Computed values

Crystal, Space group, Functional, Atomic volume [A^3/atom], observed
orthorhombic WV₄Ta₂Ti₃O₂₀, #65, r²SCAN+U, 10.8, -
SnSi4N6, P21/m, r2SCAN, 13.8, -
cubic PtHfSb, #216, r²SCAN+rVV10, 21.6, -
orthorhombic Cd₂Li, #71, r2SCAN, 19.0, -
Ge2Si, P43212, r²SCANh, 19.9, -
cubic BiAgCa₂, #225, r²SCAN+rVV10, 27.3, -
orthorhombic strontium metatantalate, #38, r2SCAN, 13.7, SrTa2O6 (Pnma): volume = 13.12 Å³/atom (diffraction)
orthorhombic Sn₄Pd, #68, r2SCAN, 24.1, volume = 23.55 Å³/atom (diffraction)
orthorhombic SnLa₂O₅, #62, r2SCAN, 16.4, -
tetragonal Be₂Cu₅Ni, #123, r2SCAN, 10.3, -
tetragonal Co₂KAs₂, #139, r2SCAN, 19.1, -
monoclinic Bi₂O₅Te, #8, r2SCAN, 16.4, Bi2O5Te (Aem2): volume = 16.48 Å³/atom (diffraction)
orthorhombic Au₂MgO₄, #20, r2SCAN, 12.4, -
PbBiO2I, Cmcm, HSE06, 22.8, -
orthorhombic Hf₄Na₂Cs₂Ge₃O₁₆, #35, r²SCANh, 20.5, -
orthorhombic Hf₂BiPrO₇, #46, r2SCAN, 14.3, -
monoclinic V₅TiO₈, #8, r²SCAN+U, 10.9, -
triclinic InCsSi₇Te₁₂, #1, PBEsol, 46.1, -
VOF3, Cmcm, r²SCAN+U+rVV10, 12.9, "VOF3 (P21/c): volume = 13.02 Å³/atom (183 K, diffraction)"
rhombohedral Bi₂Pb₄Te, #166, r²SCAN+rVV10, 34.2, -
rhombohedral RhSeBr, #160, vdW-DF-cx, 22.0, -
TiC4, R-3m, r2SCAN, 7.2, -
tetragonal Al₃Pd₄Mg, #139, r2SCAN, 14.5, -
trigonal In₈Au₅Cs₂, #156, r2SCAN, 29.6, -
orthorhombic TiCu₂Te₃, #20, r²SCAN+rVV10, 26.3, TiCu2Te3 (C2/m): volume = 23.34 Å³/atom (diffraction)
orthorhombic barium gallate, #33, r²SCANh, 15.4, -
MgAl10N2O19, C2/m, r²SCAN+rVV10, 9.7, -
orthorhombic AlCoFe₁₄, #65, r2SCAN, 11.8, -
tetragonal Al₂Zn₄Te₅, #141, r²SCAN+rVV10, 28.5, -
Na2(N3)Cl, R-3m, r²SCAN+rVV10, 16.9, -
triclinic ordered Sr₀.₂₅Ca₀.₇₅SbS₂F, #1, r²SCAN+rVV10, 21.4, -
trigonal Zr₆AlCaN₈, #156, r2SCAN, 12.2, -